Simulation summary

AlGa3P2Sb2 in Pmm2 / PBEsol / Hill-averaged shear modulus G_H: 38.21 GPa / isotropic Young's modulus in the Voigt–Reuss–Hill (VRH) scheme: 95.98 GPa / VRH Poisson's ratio: 0.256 / empirically predicted hardness H_V: 5.769 GPa
cubic Laves phase LaAl2 in Fd-3m, Sn substituting for Al, 1 in 32 / PBEsol / D(E) averaged from about 0.4 eV below to about 0.4 eV above E_F: 0.579 states/eV per atom
Al5InAs5Sb in Cm, neutral As vacancy (V_As) (site 1 of 5), 36-atom simulation cell, with respect to the elemental phases / PET-OMat-S (machine-learned potential) / defect formation energy: 3.5 eV
V2UO6 in P-31m / PBEsol+SOC (remark: doubtful) / D(E) averaged from about 0.2 eV below to about 0.2 eV above E_F: 0.773 states/eV per atom
In3Sc4N7 in Imm2, neutral N vacancy (V_N) (site 1 of 7), supercell of 28 atoms / r2SCAN / avg. 1NN radial relaxation around the defect (+ outward, − inward): 0.018 Å / max. displacement of host atoms: 0.098 Å
Sn2GeSi9 in P1, In substituting for Sn (In_Sn) (next to 2 Ge and 2 Si), 1 out of 4 / r2SCAN / length of lattice vector a: 3.930 Å / lattice constant b: 6.959 Å / unit-cell edge length c: 10.60 Å / doped-site bond distance d_avg, averaged over the 4 nearest neighbours: 2.569 Å / lattice volume change on a per-atom basis: -0.147 %
RbKSe5 in Cm, neutral H interstitial, 28-atom cell / r2SCAN / max. displacement of host atoms: 0.545 Å
L12 PtFe3 / PBEsol / D(E) averaged from about 0.4 eV below to about 0.4 eV above E_F: 1.244 states/eV per atom / spin polarisation of the electronic states near the Fermi level: -25.98 % / largest atomic spin magnetic moment: 2.620 μ_B; vs experiment: ordered moment = 2.7 μB (for Fe)
In2LaKCl6 in R3, neutral interstitial H (H_i), 30-atom simulation cell, with respect to the elemental phases / PBEsol / defect formation energy: 1.5 eV
delafossite AgAlO2 in R-3m, Ni substituting for Al, 14.3% Ni / r2SCAN / total spin moment m_s of the cell: 1 μ_B / largest atomic spin magnetic moment: 1.056 μ_B
V4SiSb2 (101) in I4/mcm, thickness t = 6.3 Å / PBEsol / surface energy: 1.8 J/m^2
Mo2SSe2Te in Cm, sheet, 4 layers / rVV10 (remark: doubtful) / electron effective mass m*: 0.61 m₀